Q: What does PW91 give for rhombohedral BiFeO3 [R3c] (+1.6% uniaxial strain along [0001]) (remark: not the ground state)?
A: The mean density of states in a window of roughly ±0.2 eV centred on EF is 0.640 states/eV per atom, the spin polarization near the Fermi level is -57.20 % and the maximum local spin moment is 3.243 μ_B.
In the lab, BiFeO3 (R3c) shows an ordered moment of 3.9 μB (for Fe, give or take 0.2, including the spin that spreads onto neighbouring oxygen, at 5 K, by inelastic neutron scattering, on a single crystal).

Task: estimate the DFT-PBEsol result for tetragonal zirconia [P42/nmc, tetragonal].
Answer: elastic stiffness constant C33 311.6 GPa, elastic stiffness constant C44 34.26 GPa, polycrystalline Poisson's ratio ν (Hill average) 0.322, longitudinal sound velocity vl (polycrystalline) 6.907 km s⁻¹, shear sound speed (polycrystalline) 3.538 km s⁻¹ and θD from elastic constants 528.9 K
Measurements on it find a Poisson's ratio of 0.32 (tetragonal, ceramic). Measurements on ZrO2 (phase not stated) find a longitudinal speed of sound of 7020 m/s, or 7.02 km/s (ceramic, sample density 5.70 g/cm3) and a transverse speed of sound of 3660 m/s (ceramic, sample density 5.70 g/cm3).